| Crystal | Symmetry | System | experiment | Method | Remark | Result |
|---|---|---|---|---|---|---|
| Sb₂Ge₃O₉ | - | two-dimensional structure | - | DFT-LDA | - | calculated minimum vertical band gap 4.089 eV |
| Li₇InO₄ | C2/m | - | - | MACE-MPA-0 (machine-learned potential) | - | volume per atom 13.0 A^3/atom |
| natroxalate (NaCO₂) | - | -0.5% uniaxial strain along [010] | - | GLLB-SC | doubtful: the differences between the cells may be largely numerical noise or rounding | electron effective mass m* 4.19 m0 |
| LiFe6Ge4 | R-3m | -0.75% biaxial strain in the (0001) plane | unstrained LiFe6Ge4 (monoclinic, C2/m): density 7.1 g/cm³ (directly measured, not X-ray density); unstrained LiFe6Ge4 (rhombohedral, R-3m): a = 5.045, c = 19.66 Å (hexagonal axes) | GGA-PBEsol | - | lattice parameter along the a axis 4.923 Å; lattice parameter c 19.23 Å; crystal density 7.805 g/cm³; mean distance to the closest neighbouring atom 2.422 Å; shortest Li–neighbor distance in the first coordination shell 2.444 Å; d_max from Li to its first coordination shell 2.444 Å |
| NbLiSe₃ | R3̄c | - | - | PET-MAD-S 1.6 (machine-learned potential) | - | volume per atom 22.6 A^3/atom |
| Ga₂In₂SeTe₃ | Pmm2 | at 3 GPa | - | PBE+D3 | - | calculated band-gap energy 0.00 eV |
| ScCu2 | I41/amd | - | - | revPBE | - | N(E) within ~0.4 eV of E_F 0.663 states/eV per atom |
| ReWSe₄ | P6̄m2 | - | - | GGA-PBE | - | N(E) within ~0.2 eV of E_F 0.580 states/eV per atom; spin polarisation of the electronic states near the Fermi level 3.96 %; maximum spin magnetic moment on a single atom 0.099 Bohr magnetons |
| TiSnPb₂O₆ | P4mm | - | - | GGA-PBE | - | hole effective mass (harmonic mean over directions) 0.665 m0 |
| InBNP | R3m | - | - | PBE+D3(BJ) | - | Hill-averaged shear modulus G_H 75.74 GPa; VRH Young's modulus 191.0 GPa; second-order elastic constant C11 244.6 GPa; second-order elastic constant C12 65.59 GPa; second-order elastic constant C13 61.27 GPa; second-order elastic constant C33 343.7 GPa |
| cubic perovskite lead metastannate | - | - | - | GGA-PBE | doubtful | hole effective mass (harmonic mean over directions) 1.530 m0 |
| WMoO6 | - | sheet, +0.8% biaxial strain in its plane | - | HSE06@PBE | - | calculated band-gap energy 2.99 eV |
| BaSrTi2O6 | P4/mmm | +4.5% shear strain between [110] and [001] | - | GGA-PBEsol | - | electron effective mass m* 0.56 m0 |
| VTi₂C₃ | Immm | -0.5% biaxial strain in the (100) plane | - | PET-OMAD-S (machine-learned potential) | - | ΔE vs. the undeformed cell 0.758 meV/atom; mean in-plane stress σ_∥ (positive = tensile) -2.511 GPa |
| SiO2 | P6422 | -1.5% uniaxial strain along [1-100] | unstrained SiO2 (P42/mnm): optical gap 8.75 eV (single crystal, 290 K, optical absorption threshold) | HSE06@PBE | - | calculated minimum vertical band gap 7.609 eV |
| PbSrAsBr | Pmm2 | - | - | PBE0@PBE | - | calculated minimum vertical band gap 2.345 eV |
| Fe₄RbSbO₇ | P6₃mc | - | - | PBE+U | - | E_form -1.62 eV/atom |
| gamma-germanium telluride | Pnma | - | GeTe (Fm-3m): volume 27.27 Å³/atom (diffraction) | DFT-LDA | - | volume per atom 25.5 A^3/atom |
| Ba2SnPbO6 | P4/mmm | - | - | GGA-PBEsol | - | lattice parameter along the a axis 4.201 Å; lattice parameter c 8.411 Å; crystal density 7.794 g/cm³; mean distance to the closest neighbouring atom 2.248 Å; shortest Ba–neighbor distance in the first coordination shell 2.939 Å; d_max from Ba to its first coordination shell 3.005 Å |
| Cu₂MgO₄ | R3m | - | - | GGA-PBE | - | crystal density 4.853 g/cm³; mean distance to the closest neighbouring atom 1.952 Å; lattice parameter along the a axis 5.957 Å; lattice parameter c 14.39 Å; shortest Cu–X distance (X any atom) 1.887 Å |
| VFeBa₂O₆ | Pmm2 | - | - | GGA-PBEsol | - | lattice parameter along the a axis 3.847 Å; unit-cell edge length b 8.044 Å; lattice parameter c 3.958 Å; crystal density 6.473 g/cm³; mean distance to the closest neighbouring atom 2.031 Å; shortest V–neighbor distance in the first coordination shell 1.714 Å |
| TiWAl4 | F222 | - | - | EAM (force field) | - | lowest q = 0 optical phonon frequency ν_opt (minus sign if imaginary) 16.66 1/cm |
| Zr₂SiN₄ | Pm | - | - | GLLB-SC | doubtful | electron effective mass m* 1.04 m0 |
| lutetium tantalate (LuTaO₄) | Pnc2 | - | LuTaO4 (phase not stated): density 9.75 g/cm³ | GGA-PBEsol | - | crystal density 9.420 g/cm³; mean distance to the closest neighbouring atom 1.956 Å; lattice parameter along the a axis 5.219 Å; lattice parameter c 5.704 Å |